Calculated properties

compound & space group & case & theory & remark & result & expt. \\
\hline
K2Ag & P6/mmm & - & PBEsol & - & volume per atom 36.2 Å^3/atom & - \\
Mn$_3$Ni$_5$ & Cmmm & uniaxial [010] strain of -2% & MEAM (force field) & doubtful: it relaxed to a cell whose proportions differ from the given one's by over 8% & strain energy 1.742 meV/atom; axial stress under uniaxial loading (tensile positive) -2.365 GPa & - \\
Cu2CdSnSe3Te & Amm2 & - & PBEsol & - & ΔE vs. Cm order 5.840 meV/atom & - \\
YFe$_2$C$_2$ & I4/mmm & in the LaFe$_2$C$_2$ lattice & r2SCAN & - & electronic DOS in a window of about ±0.2 eV centered on the Fermi energy 0.640 states/eV per atom; polycrystalline shear modulus in the Voigt-Reuss-Hill approximation 50.91 GPa; E$_{Hill}$ 131.2 GPa; c$_{11}$ 231.4 GPa; c$_{12}$ 41.47 GPa; c$_{13}$ 57.54 GPa & - \\
MoCo$_4$Pt & F$\bar{4}$3m & - & r2SCAN & doubtful & electronic DOS in a window of about ±0.2 eV centered on the Fermi energy 1.176 states/eV per atom; electron spin polarization in an energy window around E$_F$ -51.66 %; maximum local spin moment 1.886 μ_B & - \\
In$_3$AlN$_2$P$_2$ & Cm & - & r2SCAN & - & electronic DOS in a window of about ±0.2 eV centered on the Fermi energy 0.062 states/eV per atom & - \\
PuTl$_3$ & Pm$\bar{3}$m & +4.5% equibiaxial strain in (111) & r2SCAN & - & volume per atom 28.7 Å^3/atom & - \\
Ta$_2$IrAl$_5$ & C2/m & uniaxial [010] strain of +2.4% & r2SCAN & - & distance from Al to its farthest first-shell neighbor 2.873 Å; mean ε$_{trans}$ -0.595 % & - \\
hexagonal Gd$_2$O$_3$ & P$\bar{3}$m1 & +1.8% [11$\bar{2}$0]/[1$\bar{1}$00] shear strain & PBEsol & - & mean nearest-neighbour distance 2.294 Å; distance from oxygen to the closest atom in its first coordination shell 2.229 Å; distance from O to its farthest first-shell neighbor 2.604 Å & - \\
ScNi$_4$Li & F$\bar{4}$3m & in the ScNi$_4$Cu lattice & OFR2 & - & electronic DOS in a window of about ±0.2 eV centered on the Fermi energy 0.873 states/eV per atom & - \\
cubic BaPuO$_3$ & - & - & PBEsol+SOC & - & maximum local spin moment 3.697 μ_B; maximum absolute site-resolved orbital moment m$_{orb}$ 1.952 μ_B & - \\
MgScNO & Pbcm & - & r2SCAN & - & formation energy per atom -2.49 eV/atom & - \\
K$_2$HgSiTe$_4$ & P4$_2$/mcm & P$\bar{4}$2m configuration, 0% heteroatomic pairs & PBEsol+D3(BJ) & doubtful: it includes the strain energy of another functional's geometry & ΔE vs. I$\bar{4}$2m order 29.46 meV/atom & - \\
La$_2$Au$_6$Al & P$\bar{3}$m1 & - & r2SCAN+rVV10+SOC & - & volume per atom 21.1 Å^3/atom & - \\
Ca$_2$PdIrIn & Pnma & - & r2SCAN & - & electronic DOS in a window of about ±0.4 eV centered on the Fermi energy 0.431 states/eV per atom; relative energy vs. the Pmmn ordering with 0% heteroatomic pairs 19.23 meV/atom & - \\
ZnFe$_3$S$_4$ & P$\bar{4}$3m & - & MACE-MPA-0 (machine-learned potential) & not the ground state & bulk modulus 38 GPa & - \\
Fe$_2$MnPdNi$_4$ & P4/mmm & - & SevenNet-0 (machine-learned potential) & - & polycrystalline shear modulus in the Voigt-Reuss-Hill approximation 45.18 GPa; E$_{Hill}$ 122.6 GPa; c$_{11}$ 167.9 GPa; c$_{12}$ 120.5 GPa; c$_{13}$ 125.2 GPa; c$_{33}$ 213.1 GPa & - \\
In$_2$AlGaSe$_4$ & P1 & +1.6% equibiaxial strain in (010) & PBEsol & - & lattice constant a 6.266 Å; lattice parameter b 6.284 Å; unit-cell edge length c 6.952 Å; D$_{calc}$ 5.084 g/cm^3; mean nearest-neighbour distance 2.565 Å; distance from aluminum to the closest atom in its first coordination shell 2.411 Å & - \\
ZrSi2 & Cmcm & +0.75% uniaxial strain along [100] & PBEsol & doubtful: the k-mesh, or the interpolation on it, may be too coarse & electronic DOS in a window of about ±0.2 eV centered on the Fermi energy 0.237 states/eV per atom & - \\
CuNCO & Cm & uniaxial [010] strain of +2.4% & PBEsol & - & conduction-band effective mass 1.42 m0 & - \\
ordered GeS$_{1.5}$Te$_{0.5}$ & - & atomically thin sheet, isotropic in-plane strain of +1.6% & PET-OMAD-S (machine-learned potential) & - & strain energy 5.551 meV/atom; mean in-plane stress (σ$_{xx}$ + σ$_{yy}$)/2 (negative in compression) 1.549 N/m & - \\
NbMo & Pm-3m & -3% uniaxial strain along [110] & r2SCAN & - & calculated band gap 0.00 eV & - \\
SrGa2AsPO7 & R3 & - & r2SCAN & - & volume per atom 16.0 Å^3/atom & - \\
Nb$_3$WTi$_2$C$_6$ & P$\bar{3}$m1 & - & r2SCAN & - & D$_{calc}$ 8.125 g/cm^3; mean nearest-neighbour distance 2.193 Å; lattice constant a 3.122 Å; unit-cell edge length c 15.27 Å; mean Nb-site bond distance (CN = 6) 2.226 Å & - \\
K$_2$BaIrO$_4$ & I$\bar{4}$m2 & +2% equibiaxial strain in (001) & HSE06 & - & net magnetization 0.00 Bohr magnetons per atom & - \\
TiNiAl$_2$ & P4/mmm & - & r2SCAN & - & formation energy per atom -0.59 eV/atom & - \\
Ir$_7$NiGe$_4$ & C2/m & - & optB88-vdW & - & electronic DOS in a window of about ±0.4 eV centered on the Fermi energy 0.592 states/eV per atom & - \\
SbNiF$_6$ & R$\bar{3}$ & - & WC & doubtful: it relaxed to a cell whose proportions differ from the given one's by over 8% & net magnetization 0.15 Bohr magnetons per atom & - \\
L10 FePt & - & - & OFR2 & - & volume per atom 13.5 Å^3/atom & volume = 13.80 Å³/atom (diffraction) \\
Zr$_5$Al$_2$C$_3$ & R$\bar{3}$m & - & r2SCAN & - & D$_{calc}$ 5.474 g/cm^3; mean nearest-neighbour distance 2.442 Å; lattice constant a 3.329 Å; unit-cell edge length c 51.78 Å; mean Al-site bond distance (CN = 12) 3.195 Å & - \\
WCrNi$_6$ & Pmm2 & [010] axis strained by +2%, remaining dimensions unchanged & r2SCAN & - & electronic DOS in a window of about ±0.4 eV centered on the Fermi energy 0.869 states/eV per atom; maximum local spin moment 2.736 μ_B & - \\
WCo$_3$Si$_5$ & I$\bar{4}$m2 & +1.6% equibiaxial strain in (001) & r2SCAN & - & lattice constant a 3.866 Å; unit-cell edge length c 16.09 Å; D$_{calc}$ 6.921 g/cm^3; mean nearest-neighbour distance 2.338 Å; distance from tungsten to the closest atom in its first coordination shell 2.354 Å; distance from W to its farthest first-shell neighbor 2.354 Å & - \\